First-principles data

Ga₂PAs (#6); LDA; volume: 20.8 Å³ per atom
AlH₃ (#167); PBE; volume: 8.6 Å³ per atom [measured: AlH3 (Pnnm): volume = 9.52 Å³/atom (293 K, diffraction)]
PbPdSr₄ (#31), uniaxial strain ε = -1.2% along [010]; PBE; volume: 37.1 Å³ per atom
Mn2Co4GeSb (R-3m); LDA; volume: 11.8 Å³ per atom
NiTiSi₄ (#22), pressure: 10 GPa; PET-OMat-S (machine-learned potential); volume: 12.5 Å³ per atom
Li₃SbNi₂O₆ (#15), (100)-plane biaxial strain: +0.75%; PET-OMat-S (machine-learned potential); volume: 10.0 Å³ per atom [measured: unstrained Li3SbNi2O6 (C2/m): volume = 9.40 Å³/atom (298 K, diffraction)]
NiCoGeSi (#31), (001)-plane biaxial strain: -3.6%; PBE; volume: 12.3 Å³ per atom
RuPt (P-6m2), -3% biaxial strain in the (11-20) plane; optB88-vdW; volume: 14.6 Å³ per atom
Ba2BiNbO6 (P4/mmm); WC; volume: 15.8 Å³ per atom
In₂Co (#15); RPBE; volume: 19.3 Å³ per atom [measured: In2Co (Fddd): volume = 18.46 Å³/atom (diffraction)]
Zn₂SiO₄ phase II, (001)-plane biaxial strain: -0.75%; r2SCAN; volume: 11.3 Å³ per atom [measured: unstrained Zn2SiO4 (R-3): volume = 12.42 Å³/atom (diffraction)]
MoWS₄ (#187), uniaxial strain ε = +1% along [0001]; GFN1-xTB (tight binding) (remark: doubtful: it relaxed to a cell whose proportions differ from the given one's by over 8%); volume: 17.5 Å³ per atom
SnRu₃C (#221); PBEsol; volume: 13.3 Å³ per atom
ZnHgSSe (P3m1), at 1.5 GPa; PBE; volume: 24.5 Å³ per atom
MoHfSe₃Te (#156); rev-vdW-DF2; volume: 23.5 Å³ per atom
Pb₃C₅ (#156); PBE; volume: 16.2 Å³ per atom
HfZrSe2Te2 (Pm), -0.8% uniaxial strain along [001]; PBE+D3(BJ); volume: 26.4 Å³ per atom
ScBN₂ (#156); PBE; volume: 10.1 Å³ per atom
hexagonal close-packed Li, (112̄0)-plane biaxial strain: +1.2%; MEAM (force field); volume: 21.6 Å³ per atom [measured: unstrained Li (P63/mmc): volume = 21.34 Å³/atom (78 K, diffraction)]
Zn₃Cd₃STe₅ (#8); PBEsol; volume: 29.2 Å³ per atom
GeSi₂ (#74), pressure: 1.5 GPa; PET-OMat-S (machine-learned potential); volume: 21.0 Å³ per atom
hexagonal La₂O₂S (#164), (112̄0)-plane biaxial strain: -1.2%; optB88-vdW; volume: 19.8 Å³ per atom [measured: unstrained La2O2S (P-3m1): volume = 19.70 Å³/atom (diffraction)]
ZnCoO₂ (#156), ordered, space group P3m1, 50% unlike pairs; PBE; volume: 12.3 Å³ per atom
Al₂PAs (#156), uniaxial strain ε = -2.4% along [0001]; SevenNet-l3i5 (machine-learned potential); volume: 21.8 Å³ per atom